Simulation summary

We ran r2SCAN+D3(BJ) on Ce substituting for Zr in ZrTiSe4 (P2/m, no. 10) (1/4 substitution) and found that its DOS near EF (about ±0.4 eV) is 0.233 states/eV per atom.

We ran hybrid DFT (HSE06) on NbVO5 (Pnma, no. 62) and found that its theoretical largest gap near EF is 3.274 eV and its theoretical gap between the highest occupied and lowest unoccupied levels is 3.274 eV.

We ran vdW-DF2 on a (110)-cut slab of Hf5RuRh4 (≈9-Å-thick layer) and found that its work function φ is 3.85 eV.

When Cu3GeO4 (Pmn21, no. 31) is calculated with DFT-PBEsol, the DOS near EF (about ±0.4 eV) is 0.540 states/eV per atom, the spin polarization P close to the Fermi level is -34.52 % and the highest spin magnetic moment among all atomic sites is 0.264 Bohr magnetons.

When Ge substituting for Sb in Sc2AsSb (R-3m, no. 166) (1/7 substitution) is calculated with mTASK, the DOS near EF (about ±0.4 eV) is 0.139 states/eV per atom.

We ran DFT (r2SCAN) on the (100) face of cesium silver bismuth chloride (Cs2AgBiCl6) (I4/m, no. 87) (film thickness 15.1 Å) and found that its ionization energy is 5.90 eV. As measured, Cs2AgBiCl6 (Fm-3m) has an ionisation energy of 6 eV (film, UPS).

When a neutral Nb vacancy (site 1 of 3) in Nb5Ge (Cmmm, no. 65) (supercell size: 24 atoms) is calculated with DFT (r2SCAN), the DOS near EF (about ±0.4 eV) is 0.810 states/eV per atom.

We ran DFT-PBEsol on the (110) Rb4HfTe4 surface (I-42m, no. 121) (film thickness 10.5 Å) and found that its γ_surf is 0.20 J/m^2.

When the (110) BaLa8Ir4 surface (C2/m, no. 12) (film thickness 8.2 Å) is calculated with hybrid DFT (HSE06) (remark: doubtful: it includes the strain energy of another functional's geometry), the γ_surf is 0.79 J/m^2.

We ran DFT (r2SCAN) on FeNi5 (Amm2) and found that its DOS near EF (about ±0.4 eV) is 0.998 states/eV per atom, its spin polarization P close to the Fermi level is -70.35 % and its highest spin magnetic moment among all atomic sites is 3.042 Bohr magnetons.

We ran hybrid DFT (HSE06) on the (100) surface of Co3B (Pnma) (7.6 Å film) and found that its work function φ is 4.13 eV.

We ran DFT (r2SCAN) on Mo2Cr (P-3m1) and found that its unit cell dimension a is 4.315 angstrom, its c-axis lattice parameter is 2.667 angstrom, its density ρ is 9.417 g cm⁻³, its mean nearest-neighbor separation is 2.642 angstrom and its shortest interatomic distance d_min is 2.642 angstrom.

We ran hybrid DFT (HSE06) on YAgPd6O8 (Pm-3, no. 200) and found that its theoretical largest gap near EF is 0.521 eV and its theoretical gap between the highest occupied and lowest unoccupied levels is 0.521 eV.

When Br substituting for O (6-fold site) in T′-lanthanum cuprate (I4/mmm, no. 139) (1/20 substitution) is calculated with DFT (r2SCAN), the unit cell dimension a is 4.068 angstrom, the c-axis lattice parameter is 12.73 angstrom, the mean distance between the dopant and its 2 nearest neighbours is 2.338 angstrom and the ΔV_atom/V_atom is 4.754 %.

When Ta2W2O11 (R-3m, no. 166) is calculated with HSE06+D3(BJ), the theoretical largest gap near EF is 4.341 eV and the theoretical gap between the highest occupied and lowest unoccupied levels is 4.341 eV.

We ran DFT (r2SCAN) on Ni substituting for Au in LaPdAuIn (R3m, no. 160) (1/8 substitution) and found that its substitution energy is 0.94 eV.

We ran DFT (r2SCAN) on Ti2VMoC4 (R3m, no. 160) and found that its volume is 9.9 Å³/atom.

When KSn2Se4 (Cm, no. 8) is calculated with DFT-PBEsol, the volume is 32.1 Å³/atom.

We ran hybrid DFT (HSE06) on Si substituting for Ge in L12 Ni3Ge (Pm-3m, no. 221) (1/8 substitution) (remark: doubtful: it includes the strain energy of another functional's geometry) and found that its substitution energy is -0.60 eV.

We ran HSE12 on MgHg3S4 (P-43m) and found that its theoretical band gap Eg is 1.68 eV.

We ran PBEsol+U on Li2MnBr4 (Cmmm, no. 65) and found that its highest spin magnetic moment among all atomic sites is 4.601 Bohr magnetons.

We ran hybrid DFT (HSE06) on the (101) BaMg2Bi2 surface (I4/mmm, no. 139) (film thickness 4.4 Å) and found that its EA is 2.97 eV.

When the (11-20) CuGeAsS surface (R3m, no. 160) (film thickness 7.6 Å) is calculated with DFT (r2SCAN), the ionization energy is 5.16 eV.

When C substituting for B (6-fold site) in IrB3 (P63/mmc, no. 194) (1/54 substitution) is calculated with DFT (r2SCAN), the DOS near EF (about ±0.4 eV) is 0.383 states/eV per atom.